ordered In0.5Al0.5As0.5Sb0.5 [P3m1] by DFT (PBEsol) => Hill shear modulus 26.50 GPa, VRH Young's modulus 68.39 GPa, single-crystal elastic constant C11 93.01 GPa, single-crystal elastic constant C12 39.17 GPa, single-crystal elastic constant C13 28.35 GPa, single-crystal elastic constant C33 111.5 GPa
wolframite-type TaInO4 by DFT (PBEsol) => E_form -2.44 eV/atom
rutile WO2 [P42/mnm], -1.5% biaxial strain in the (001) plane by DFT (PBEsol) => calculated band-gap energy 0.00 eV
Cu2Pt2Co [R3m] by PET-OMat-S (machine-learned potential) => bulk modulus 188 GPa
Ti2ZrPb3O9 [P4mm], +2.25% biaxial strain in the (001) plane by DFT (PBE) => hole effective mass (harmonic mean over directions) 0.578 mₑ
rock-salt HfN [Fm-3m] by DFT (PBE) => single-crystal elastic constant C44 110.7 GPa, VRH Poisson's ratio 0.264, polycrystalline longitudinal elastic wave velocity v_l 5.860 km s⁻¹, polycrystalline transverse sound velocity 3.319 km s⁻¹, Debye temperature from elastic constants 486.7 K [lab value: C44 = 150 GPa (rock salt), Poisson's ratio = 0.25 (cubic), Debye temperature = 421 K (B1, calorimetric, computed per mole of metal atoms, not per mole of all atoms, low-temperature specific heat)]
ordered Sn0.1Ge0.9 [Imm2], at 6 GPa by PBE+D3 => N(E) within ~0.2 eV of E_F 0.016 states/eV per atom
ω-Hf by DFT (LDA) (remark: doubtful) => average volume per atom 20.6 Å³/atom [lab value: Hf (P63/mmc): volume = 22.35 Å³/atom (diffraction)]
In3Au2Sb [R3m], -1% biaxial strain in the (0001) plane by PET-OMat-S (machine-learned potential) => average volume per atom 25.2 Å³/atom
FeSi-type RuSi, +3.6% biaxial strain in the (001) plane by DFT (PBEsol) => strain energy per atom 29.89 meV atom⁻¹, direction-averaged in-plane stress σ_ip (positive for tension) 9.855 GPa
Ba2F3Cl [R3m], on the lattice of Sr2F3Cl by DFT (PBEsol) => minimum optical phonon frequency ω_min at the Γ point (imaginary modes negative) 48.85 1/cm, relative permittivity ε_r (electronic contribution, averaged over directions) 2.787, orientationally averaged refractive index in the long-wavelength limit 1.669, refractive index difference n_e − n_o 0.009
NbMoN2 [P-6m2] by DFT (PBEsol) => average volume per atom 10.1 Å³/atom
W3VS8 [Pmm2], +1.6% uniaxial strain along [100] by PBE+D3(BJ) => a 3.202 angstrom, unit-cell parameter b 11.89 angstrom, length of lattice vector c 5.445 angstrom, density 6.877 g/cm3, mean nearest-neighbour (NN) spacing 2.380 angstrom, minimum distance from V to its nearest neighbors 2.352 angstrom
Al5B2N7 [R3m], on the lattice of Ga5B2N7 by DFT (PBEsol) => calculated band-gap energy 2.83 eV
ZnCoSi2As2 [R3m] by DFT (PBE) (remark: doubtful: it includes the strain energy of another functional's geometry) => E_form 0.15 eV/atom
trirutile-type Ta2MgO6, at 4 GPa by GLLB-SC => electron band mass 2.01 mₑ
InSc2N3 [P-3m1], +2% uniaxial strain along [0001] by DFT (r2SCAN) => a 3.221 angstrom, length of lattice vector c 7.977 angstrom, density 5.717 g/cm3, mean nearest-neighbour (NN) spacing 2.270 angstrom, minimum distance from Sc to its nearest neighbors 2.253 angstrom, longest Sc bond length in the first coordination shell 2.280 angstrom
Ta3NbCo8 [R3m] by DFT (PBEsol) (remark: doubtful: it includes the strain energy of another functional's geometry) => E_form -0.24 eV/atom
PtSnS2Se2 [P3m1] by PBE+D3(BJ) => E_form -0.40 eV/atom
ScN [Fm-3m], at 16 GPa by DFT (PBE) => calculated band-gap energy 0.00 eV [lab value: ScN (Fm-3m) at ambient pressure: band gap = 0.9 eV]
AlGa5P6 [Pm], +3% biaxial strain in the (001) plane by DFT (PBEsol) => longest P bond length in the first coordination shell 2.408 angstrom, (001) out-of-plane strain -1.333 %
α-PbCsI3 [Pm-3m] by DFT (PBEsol) => calculated smallest valence-to-conduction band gap at the same k-point 1.323 eV
PbRbI2Br [P4/mmm], at 2 GPa by DFT (PBEsol) => a 6.087 angstrom, length of lattice vector c 5.657 angstrom, density 4.962 g/cm3, mean nearest-neighbour (NN) spacing 3.180 angstrom, minimum distance from Rb to its nearest neighbors 4.155 angstrom, longest Rb bond length in the first coordination shell 4.304 angstrom
MnP-type NiSi [Pnma], +1.5% shear strain between [010] and [100] by optB88-vdW => N(E) within ~0.2 eV of E_F 0.264 states/eV per atom
ordered Ba0.5Sr0.5O [P4/mmm] by WC => calculated smallest valence-to-conduction band gap at the same k-point 2.266 eV
C15 TaV2 [Fd-3m] by DFT (r2SCAN) => N(E) within ~0.2 eV of E_F 1.569 states/eV per atom
GeBi2Te4 [I-4m2] by PET-MAD-S 1.6 (machine-learned potential) (remark: without LO-TO splitting) => maximum zone-center phonon frequency (no LO-TO splitting) 111 1/cm [lab value: GeBi2Te4 (R-3m): highest zone-centre phonon = 152 cm⁻¹ (single crystal, 300 K, Raman scattering)]
In6SSe2Te6, sheet by DFT (PBE) (remark: doubtful) => E_vac − E_F 5.27 eV
Al2YLaO6 [R32] by DFT (LDA) => minimum optical phonon frequency ω_min at the Γ point (imaginary modes negative) -91.46 1/cm, relative permittivity ε_r (electronic contribution, averaged over directions) 4.480, orientationally averaged refractive index in the long-wavelength limit 2.117, refractive index difference n_e − n_o -0.035
Re3TaS6Te2 [P-6m2] by PBE+D3(BJ) => density 8.654 g/cm3, mean nearest-neighbour (NN) spacing 2.492 angstrom, a 3.280 angstrom, length of lattice vector c 24.44 angstrom, average Re-site bond length (6 nearest neighbors) 2.502 angstrom
TaLaSe4 [Cmc21], at 1.5 GPa by PET-OMat-S (machine-learned potential) => average volume per atom 25.9 Å³/atom
CaC2-type SrC2 by DFT (PBEsol) => calculated smallest valence-to-conduction band gap at the same k-point 2.263 eV